Simulation summary

monoclinic ZrHfO4 (C2/m), isolated sheet, thickness of 2 layers | HSE06@PBE | computed lowest direct bandgap: 6.425 eV
cubic Nb(111) surface (Im-3m), film thickness 4.7 Å | PET-OMat-S (machine-learned potential) | surface energy per unit area: 2.4 J/m2; vs measured: Nb (Im-3m): mean surface energy = 2.1 J/m² (high temperature, printed temperature unit doubtful)
zinc-blende BiIn(110) surface, film thickness 14.5 Å | GGA-PBE (remark: doubtful) | DOS near E_F (about ±0.2 eV): 0.055 states/eV per atom
tetragonal CuAl(101) surface (P4/mmm), film thickness 10.7 Å | LDA | electron work function: 4.7 eV
monoclinic SiGe (Cm), neutral vacant Ge site (site 4 of 6), 36-atom supercell, Ge-rich conditions | GGA-PBE | defect formation energy: 3.0 eV
hcp Ag (P63/mmc) | PET-OMAD-S (machine-learned potential) | volume: 17 Å^3/atom; vs measured: volume = 17.81 Å³/atom (diffraction)
monoclinic Al2Ga2HgCdTe8 (C2) | GGA-PBEsol | hole effective mass m_h* harmonically averaged over directions: 0.227 m₀ | ΔE_mix vs. I-4 HgGaAlTe4 and I-4 CdGaAlTe4: -0.030 meV/atom
monoclinic Zn2CdMgO4 (P2/m) | GGA-PBEsol | crystal density: 6.517 g/cm3 | average nearest-neighbor distance ⟨d_NN⟩: 2.153 Å | average bond length from Mg to its 6 closest atoms: 2.179 Å | average bond length from Cd to its 6 closest atoms: 2.278 Å
tetragonal SnSiO4(110) surface (I41/amd), film thickness 7.0 Å | GGA-PBE | electron affinity: 6.2 eV
Al3Ag, (111) film, about 9 Å thick, with Sn for the outermost Ag | WC | computed band gap: 0.0 eV
W3MoSi8 (P2/m), As substituting for Si (site 1 of 4), 6.25% As | LAK | DOS near E_F (about ±0.4 eV): 0.155 states/eV per atom
GaAlN2 (P3m1), (11-20) surface, 4.7 Å film | PBEsol+D3 | valence band maximum below the vacuum level: 5.5 eV
tetragonal SnPb4S5 (I4/mmm), Bi dopant on a Pb site (site 2 of 2), dopant: Bi, 12.5% | GGA-PBEsol | length of lattice vector a: 4.161 Å | cell length c: 29.21 Å | average distance from the dopant site to its 6 nearest neighbors: 2.917 Å | per-atom volume change ΔV/V_0: 0.082 %
trigonal AlIn3N4 (P3m1) | LDA | length of lattice vector a: 3.389 Å | cell length c: 11.08 Å
rhombohedral GaIn2Sc3N6 (R3) | GGA-PBEsol (remark: doubtful) | hole effective mass m_h* harmonically averaged over directions: 1.943 m₀
rhombohedral Si2GeSn(11-20) surface (R3m), 6.1 Å layer with hydrogen surface passivation | GGA-PBEsol | nucleus-to-nucleus film thickness excluding hydrogen atoms: 4.209 Å | smallest separation between two non-hydrogen atoms: 2.343 Å
CaF2-type NiSi2(111) surface, film thickness 15.5 Å | PW91 (remark: doubtful: it includes the strain energy of another functional's geometry) | surface energy per unit area: 0.9 J/m2
monoclinic Zn2Pb4SeTe5 (Pm), P dopant on a Te site (site 4 of 5), dopant: P, 10% | LDA (remark: doubtful) | net spin magnetisation per cell: 0.000 μ_B | largest atomic spin magnetic moment: 0.000 μ_B
HfTa3 (Cmmm), (010) surface, 4.7 Å film | PET-OMAD-S (machine-learned potential) | surface energy per unit area: 2.2 J/m2
rutile VO2 (P42/mnm), Bi dopant on a vanadium site, 1 in every 8 substituted | HSE06 | net spin magnetisation per cell: 6 μ_B | largest atomic spin magnetic moment: 0.838 μ_B
Hf3ZrO8 (Pmm2), Sc substituting for Hf (site 1 of 2), 1 in 6 | GGA-PBEsol (remark: doubtful) | substitutional energy: 2.7 eV
InAl2N3 (P3m1) | HSE06@PBE | computed lowest direct bandgap: 2.186 eV
tetragonal NbTiO4(100) surface (I-4m2), film thickness 5.9 Å | GGA-PBE (remark: doubtful: it includes the strain energy of another functional's geometry) | surface energy per unit area: 0.7 J/m2
LaRuSi (P4/nmm), neutral La vacancy, 24-atom cell | GGA-PBE | DOS near E_F (about ±0.4 eV): 0.666 states/eV per atom